r2SCAN+U predicts that NaFe2PtO4 (P-3m1) has a net moment of 0.00 μB per atom.
strained cells' levels (r2SCAN, without spin-orbit coupling) gives PdAsSe (Pbcn) (temperature: 600, bands: hse06, carriers: electrons, doping: 19) an electrons' deformation potential of 1.8 eV.
r2SCAN, with HSE06's ε∞ predicts that FeGa2N3 (Cmc21) has a static permittivity of 11.2.
PBE0 predicts that ZnFeO2 (P-4m2) has a calculated band gap of 1.58 eV.
DFT-r2SCAN gives RbLiMg5Zn2Te8 (C2) a calculated band gap with spin-orbit coupling of 2.61 eV.
HSE06+D3 predicts that Al2SeS2 (P3m1) has an energy of formation of -1.13 eV per atom.
HSE06+D3 gives NaGeTaO5 (C2/c) a net moment of 0.00 μB per atom.
Boltzmann equation in r2SCAN predicts that LuScH2O2 (P-4m2) (temperature: 300, grain: 20) has a mean lattice thermal conductivity at 300 K by the Boltzmann equation in r2SCAN of 13.36 W/(m K), a lattice thermal conductivity in its worst direction at 300 K by the Boltzmann equation in r2SCAN of 11.17 W/(m K), a ratio of the best direction's lattice thermal conductivity to the worst's at 300 K by the Boltzmann equation in r2SCAN of 1.29, a mean width of the phonons, as a share of their frequency, at 300 K by the Boltzmann equation in r2SCAN of 2.00 %, a share of the lattice thermal conductivity that is tunnelling between modes at 300 K by the Boltzmann equation in r2SCAN of 1.00 % and a mean lattice thermal conductivity in r2SCAN at 300 K in grains of 20 nm of 4.6 W/(m K).
r2SCAN, from the Fermi surface gives YMgTe2 (P-3m1) a mean plasma frequency in r2SCAN of 3.28 eV.
DFT-r2SCAN gives PdSn2O6 (P42/mnm) a volume of 11.6 Å³ per atom.
r2SCAN+rVV10 predicts that stannite Cu2CdSnS4 (I-42m) has a density of 4.83 g/cm³, an energy above competing phases of 7 meV/atom and a cohesive energy of 3.70 eV/atom. As measured, it has a density of 4.77 g/cm³ (tetragonal, calculated from X-ray cell).
DFT-r2SCAN predicts that Ti2V4C5 (C2/m) has a resistivity at 300 K of a square wire 8 nm wide in r2SCAN of 45.9 μΩ cm.
r2SCAN+rVV10 predicts that KSbTe2 (R-3m) has a shear modulus of 18 GPa and a Young's modulus of 46 GPa.
PBEsol with the coupling to phonons gives LiCu2Si (Fm-3m) a Sommerfeld coefficient γ of 2.66 mJ/(mol K²).
r2SCANh gives GeSi4As4 (Pa-3) a calculated least direct gap of 1.15 eV, a calculated band gap with spin-orbit coupling of 1.03 eV, a density of 4.16 g/cm³ and an energy above competing phases of 158 meV/atom.
HSE06+D3 gives ThSeS (F-43m) a volume of 25.4 Å³ per atom.
r2SCAN+rVV10 gives Ca2PbS3 (Cmcm) a mean mass of the heavier carrier of 0.28 mₑ.
DFT-HSE06 predicts that RbZnAuTe2 (Cmme) has a calculated band gap of 2.16 eV.
DFT-r2SCAN gives FeB4 (P42/nmc) a volume of 6.7 Å³ per atom. In the lab, FeB4 (Pnnm) shows a volume of 7.28 Å³/atom (diffraction).
DFT-r2SCAN predicts that the (102) surface of MoTc2Ge (P42/mmc) has a work function of 4.49 eV.
Boltzmann equation in r2SCAN+U gives AgCuO2 (P2/m) (remark: without scattering by electrons or spins) a ratio of the best direction's lattice thermal conductivity to the worst's at 300 K by the Boltzmann equation in r2SCAN+U of 2.72, a lattice thermal conductivity in its worst direction at 300 K by the Boltzmann equation in r2SCAN+U of 7.39 W/(m K) and a mean lattice thermal conductivity at 300 K by the Boltzmann equation in r2SCAN+U of 11.81 W/(m K).
DFT-r2SCAN predicts that HfTaCP (R3m) has an energy of formation of -1.03 eV per atom.
DFT-r2SCAN gives nisbite (NiSb2) a volume of 21.1 Å³ per atom. As measured, NiSb2 (Pnnm) has a volume of 20.95 Å³/atom (diffraction).
r2SCAN+D4 gives 1T-TiSe2 a volume of 22.3 Å³ per atom. In the lab, it shows a volume of 21.80 Å³/atom (diffraction).
DFT-r2SCAN gives CoMn4N5 (I4/m) a net moment of 0.00 μB per atom.
DFT-HSE06 predicts that Hg3S2O7 (C2) has a calculated least direct gap of 2.94 eV and a calculated band gap with spin-orbit coupling of 2.96 eV.
DFT-r2SCAN gives Ge9O3N10 (P63) a bulk modulus of 111 GPa.
Boltzmann equation in r2SCAN+rVV10 gives BaZrTe3 (Pnma) (temperature: 300) a mean lattice thermal conductivity at 300 K by the Boltzmann equation in r2SCAN of 1.21 W/(m K), a lattice thermal conductivity in its worst direction at 300 K by the Boltzmann equation in r2SCAN of 0.97 W/(m K), a ratio of the best direction's lattice thermal conductivity to the worst's at 300 K by the Boltzmann equation in r2SCAN of 1.43, a mean width of the phonons, as a share of their frequency, at 300 K by the Boltzmann equation in r2SCAN of 3.64 % and a share of the lattice thermal conductivity that is tunnelling between modes at 300 K by the Boltzmann equation in r2SCAN of 24.46 %.
HSE06, with r2SCAN's spin-orbit correction predicts that BiCdO3 (R3) (wavelength: 430, thickness: 400, diameter: 20, bias: 0.8, gap: HSE06, bands: semilocal) has a calculated band gap in the photodiode of 1.76 eV.
DFT-r2SCAN gives Ba2SnWO6 (R-3) a density of 7.10 g/cm³, an energy above competing phases of 157 meV/atom and a cohesive energy of 5.74 eV/atom.
r2SCAN+rVV10 gives MgAl14O18(NO3)2(OH)6 (R-3) a density of 3.29 g/cm³, an energy above competing phases of 61 meV/atom and a cohesive energy of 5.62 eV/atom.
DFT-r2SCAN predicts that Cs2CuTaSe4 (Fddd) has a bulk modulus of 17 GPa.